First-principles data

| Crystal | Symmetry | lab value | Theory | Superconducting T<sub>c</sub> within the isotropic approximation to Eliashberg theory [K] |
|---|---|---|---|---|
| rhombohedral Zr<sub>2</sub>Nb<sub>3</sub>Mo | R-3m, rhombohedral | - | isotropic Eliashberg theory in PBEsol | 7.3 |
| tetragonal ZrNb<sub>6</sub> | I4/mmm, tetragonal | ZrNb6 (phase not stated): superconducting temperature = 10.8 K | isotropic Eliashberg theory in PBEsol | 18.4 |
| rhombohedral Zr<sub>3</sub>O | R-3c, rhombohedral | - | isotropic Eliashberg theory in PBEsol | 0.0 |
| orthorhombic Sr<sub>2</sub>Pd<sub>2</sub>Cd | Immm, orthorhombic | - | isotropic Eliashberg theory in PBEsol | 0.0 |
| BaOs2P2 | I4/mmm | - | isotropic Eliashberg theory in r2SCAN | 0.0 |
| fcc MoH | - | - | isotropic Eliashberg theory in PBEsol | 9.7 |
| tetragonal PbThTe | P4/nmm, tetragonal | - | isotropic Eliashberg theory in PBEsol | 0.0 |
| LiHg3 | Pm-3m | LiHg3 (DO_19, P63/mmc): superconducting temperature = 1.7 K | isotropic Eliashberg theory in PBEsol | 2.6 |
| orthorhombic CaSn | Cmcm, orthorhombic | - | isotropic Eliashberg theory in PBEsol | 0.2 |
| rhombohedral Li<sub>2</sub>H | R-3m, rhombohedral | - | isotropic Eliashberg theory in PBEsol | 1.7 |
| cubic MgRhSb | F-43m, cubic | - | isotropic Eliashberg theory in r2SCAN | 1.0 |
| trigonal SrAl<sub>2</sub>H<sub>2</sub> | P-3m1, trigonal | - | isotropic Eliashberg theory in PBEsol | 0.0 |
| tetragonal Ba<sub>2</sub>Cd | I4/mmm, tetragonal | - | isotropic Eliashberg theory in PBEsol | 0.2 |
| LiYCSe | C2/m | - | isotropic Eliashberg theory in PBEsol | 6.5 |
| hexagonal BaPtSb | P-6m2, hexagonal | superconducting temperature = 1.64 K (by heat capacity, on single crystals) | isotropic Eliashberg theory in PBEsol | 3.2 |
| trigonal HfZrN | P3m1, trigonal | - | isotropic Eliashberg theory in PBEsol | 5.2 |
| tetragonal CaPdH<sub>2</sub> | P4/mmm, tetragonal | - | isotropic Eliashberg theory in PBEsol | 0.2 |
| orthorhombic YbBi<sub>2</sub> | Cmcm, orthorhombic | - | isotropic Eliashberg theory in PBEsol | 0.0 |
| tetragonal LiGe | P4/mmm, tetragonal | - | isotropic Eliashberg theory in PBEsol | 3.8 |
| Zr2RuCu | Fm-3m | - | isotropic Eliashberg theory in PBEsol | 3.9 |
| hexagonal LiAuSn | P6<sub>3</sub>/mmc, hexagonal | - | isotropic Eliashberg theory in r2SCAN | 1.5 |
| D019 Mg<sub>0.25</sub>Cd<sub>0.75</sub> | P6<sub>3</sub>/mmc, hexagonal | superconducting temperature = 0.185 K (DO_19) | isotropic Eliashberg theory in PBEsol | 0.0 |
| orthorhombic AgSeS | Pmn2<sub>1</sub>, orthorhombic | - | isotropic Eliashberg theory in PBEsol | 1.4 |
| cubic Ru<sub>2</sub>ZrGa | Fm-3m, cubic | - | isotropic Eliashberg theory in PBEsol | 0.6 |
| tetragonal LaTcSi | P4/nmm, tetragonal | - | isotropic Eliashberg theory in PBEsol | 0.5 |
| hexagonal Zr<sub>6</sub>MoBi<sub>2</sub> | P-62m, hexagonal | - | isotropic Eliashberg theory in PBEsol | 1.2 |
| hexagonal ScAlB<sub>4</sub> | P6/mmm, hexagonal | - | isotropic Eliashberg theory in PBEsol | 0.0 |
| tetragonal RhCuZn<sub>2</sub> | I4/mmm, tetragonal | - | isotropic Eliashberg theory in PBEsol | 0.0 |
| orthorhombic Ba<sub>2</sub>SnSb<sub>2</sub> | Immm, orthorhombic | - | isotropic Eliashberg theory in PBEsol | 2.9 |
| hexagonal YScS<sub>2</sub> | P6<sub>3</sub>/mmc, hexagonal | - | isotropic Eliashberg theory in r2SCAN | 1.3 |
| tetragonal Pd<sub>2</sub>AuH<sub>2</sub> | I4/mmm, tetragonal | - | isotropic Eliashberg theory in PBEsol | 11.8 |
| tetragonal CuAl<sub>4</sub> | P4/mcc, tetragonal | - | isotropic Eliashberg theory in PBEsol | 3.0 |